Calculated properties

LiC5 (Cmmm) by r2SCAN meta-GGA -> V/N 8 Å3/atom
In3Ir4Sb3Te6 (R3) by r2SCAN meta-GGA -> mass per unit volume 8.94 g/cc, decomposition energy (negative if stable) 121 meV atom⁻¹, cohesive energy (E_coh) 3.89 eV atom⁻¹
AgCdGaTeSe2 (C2221) by r2SCAN meta-GGA -> modulus of rigidity (G) 17 GPa, tensile modulus 45 GPa
Co3NiSi8 (Pm-3m) by r2SCAN meta-GGA -> bulk elastic modulus 195 GPa
Ti3Ru2OsP3 (Pnma) by r2SCAN+rVV10 -> magnetic moment per atom 0.0 μB/atom
MoSi2-type ReSi2 by r2SCAN meta-GGA -> V/N 13 Å3/atom; vs expt.: volume 12.58 Å³/atom (diffraction)
MgNb4O10 (P1) by perturbation theory (r2SCAN) -> electronic relative permittivity ε_el provided to AMSET 8.6
TlBa2Cd2V3O12 (I41/acd), temperature: 300 by Boltzmann equation in r2SCAN -> directionally averaged lattice thermal conductivity κ_L at 300 K from the r2SCAN phonon BTE 1.33 W/m-K, minimum principal component of κ_ph(300 K) from the BTE at the r²SCAN level 1.29 W/m-K, anisotropy factor κ_lat(max)/κ_lat(min) at T = 300 K from the BTE with the r2SCAN meta-GGA 1.05, mean fractional phonon linewidth ⟨Γ/ω⟩ at T = 300 K from r²SCAN 3.3 %, fraction of the phonon thermal conductivity carried by interband tunneling at 300 K (r2SCAN BTE) 36.89 %
CaLaBeAl3Si4 (P3m1) by r2SCAN meta-GGA -> ΔH_f -0.3 eV atom⁻¹
Na4F (R-3m), (01-12) surface by r2SCAN meta-GGA -> surface energy 0.2 J m-2
MgSb2I2 (R-3m), carriers: electrons by HSE06 hybrid DFT -> HSE06 minimum same-k energy spacing from the lowest conduction band to the next near the conduction band minimum (up to 5 eV) 0.77 eV
ScTiOs2(311) surface (Fm-3m) by DFT (PBEsol) -> work function Φ 3.6 eV
ZnGeN2 (Pna21), temperature: 300 by Boltzmann equation in PET-MAD, on a structure that the potential relaxed and DFT didn't -> average lattice thermal conductivity at 300 K from the Boltzmann transport equation with a machine-learned potential 66.52 W/m-K, BTE-calculated κ_latt in the direction of easiest heat flow at 300 K (ML interatomic potential) 70.71 W/m-K, lattice thermal conductivity along the least conductive direction at 300 K (BTE, machine-learned potential) 62.62 W/m-K, ratio of largest to smallest principal lattice thermal conductivity at 300 K from the phonon Boltzmann equation with a machine-learnt potential 1.13, MLIP-BTE average κ_lat at 300 K with no isotope scattering 72.57 W/m-K, mean ratio of phonon linewidth to phonon frequency at 300 K from the Boltzmann equation with MLIP force constants 0.70 %
KRhTe2 (R-3m), carriers: electrons by PBEsol, with HSE06's band energies -> electron density-of-states effective mass (HSE06) 0.96 m_e
Sn3GeS4 (R3) by r2SCANh -> ε_inf 9.93, frequency of the lowest-lying optic mode at the zone centre 37 cm^-1, maximum phonon frequency ω_max at Γ (with NAC) 312 cm^-1
W7Te6S8 (P-6) by r2SCAN with independent particles and HSE06's gap -> polarization anisotropy of the absorption onset 0.94 eV, electronic contribution to the relative permittivity at the independent-particle level 12.76, maximum theoretical power conversion efficiency (PCE) of a solar absorber layer 500 nm thick 32.9 %, absorption coefficient at 589 nm 5.93 per μm
BaNd2CuO5 (Pnma), temperature: 300 by Boltzmann equation in the hybrid HSE06 -> HSE06 average phonon linewidth-to-frequency ratio at 300 K 3.6 %, fractional contribution of the wave-like channel to κ_ph at T = 300 K (BTE, HSE06 force constants) 27.24 %
Ba2Ge (P-62m) by r2SCAN meta-GGA -> V/N 39 Å3/atom; vs expt.: Ba2Ge (Pnma): volume 38.42 Å³/atom (diffraction)
Co2Si (Pnma), (001) surface by r2SCAN meta-GGA -> work function Φ 4.6 eV
Na3As (Fm-3m) by r2SCANh -> magnetic moment per atom 0.0 μB/atom
SrLaGd2Cu2TaO10 (P-1) by r2SCAN+U -> mass per unit volume 7.69 g/cc, decomposition energy (negative if stable) 19 meV atom⁻¹
L12 ZrIr3 (Pm-3m) by r2SCAN meta-GGA -> ΔH_f -0.8 eV atom⁻¹
Bi2CuO4 (P4/ncc) by r2SCAN+U -> V/N 15 Å3/atom; vs expt.: volume 14.96 Å³/atom (2 K, diffraction)
RuAsSe (P21/c) by r2SCAN+rVV10 -> bulk elastic modulus 149 GPa
Mg2Sn2AsP3 (C2) by phonons at Γ and the response to a field (r2SCAN+rVV10) -> ε_static as supplied to AMSET 10.9, effective phonon energy for polar optical scattering 40 meV
La3BeTiTe3S4 (P63) by r2SCAN meta-GGA -> modulus of rigidity (G) 27 GPa, tensile modulus 70 GPa
YAlS3 (Pnma) by r2SCAN+rVV10 -> bulk elastic modulus 93 GPa
Cu2Pd3O8 (C2/m) by r2SCAN+U -> bulk elastic modulus 134 GPa
ScWB4 (Pbam) by HSE06 hybrid DFT -> theoretical smallest direct gap 0.57 eV, mass per unit volume 7.66 g/cc, decomposition energy (negative if stable) 126 meV atom⁻¹
TiRuGe (P-62m) by r2SCAN, for the best-conducting or the mean polarisation (remark: above a zero of ε1 at 1.19 eV that is too damped to count) -> ħω_p of the lowest plasmon (most conductive polarisation or polarisation average) 20.66 eV
delafossite CuInO2, carriers: holes by a thermal average over PBEsol's bands (fitted to HSE06's, with spin-orbit coupling) -> valence-band conductivity effective mass based on HSE06 bands 2.455 m_e
LiInP (P-3m1) by HSE06 hybrid DFT -> theoretical band gap 1.0 eV